PET-OMAD-S (machine-learned potential) run on Mg₄AgAu₃ in Im-3m, cubic finished: bulk modulus = 81 GPa
GGA-PBEsol run on fcc palladium finished: bulk modulus = 204 GPa [observed: bulk modulus 180.8 GPa (300 K)]
PET-OMAD-S (machine-learned potential) run on LaAgSb₂ in P4/nmm, tetragonal, under 4 GPa finished: bulk modulus = 81 GPa [observed: LaAgSb2 (P4/nmm) at ambient pressure: bulk modulus 74 GPa (powder, synchrotron XRD in a diamond anvil cell)]
GGA-PBEsol run on hcp ruthenium in P6₃/mmc, hexagonal finished: bulk modulus = 350 GPa [observed: bulk modulus 320.8 GPa (298 K, isothermal)]
PET-OMAD-S (machine-learned potential) run on B2 IrGa finished: bulk modulus = 220 GPa
GGA-PBEsol run on PdPt₃ in Pm-3m, cubic finished: bulk modulus = 273 GPa
GGA-PBEsol run on LaLiSi in P6₃/mmc, hexagonal finished: bulk modulus = 58 GPa
GGA-PBEsol run on cesium auride in Pm-3m, cubic, (001) biaxial strain, ε = -0.5% finished: bulk modulus = 16 GPa
LDA run on rock salt potassium chloride finished: bulk modulus = 24 GPa [observed: bulk modulus 18 GPa (cubic, polycrystal, 293 K)]
GGA-PBEsol run on MgHgZnTe3 in P3m1 finished: bulk modulus = 42 GPa
RPBE run on ordered Hf₀.₇₅Ti₀.₂₅ in Pm-3m, cubic finished: bulk modulus = 106 GPa
GGA-PBEsol run on gersdorffite (nickel arsenic sulfide) in P2₁3, cubic finished: bulk modulus = 130 GPa
LDA run on TiAl2B6 in R-3m finished: bulk modulus = 226 GPa
GGA-PBEsol run on L12 ZnPt₃ in Pm-3m, cubic finished: bulk modulus = 248 GPa
GGA-PBEsol run on rock salt cadmium telluride finished: bulk modulus = 56 GPa [observed: bulk modulus 68.7 GPa (6-coordinate, high-pressure phase)]
GGA-PBEsol run on RuPdSi2 in P4/mmm finished: bulk modulus = 218 GPa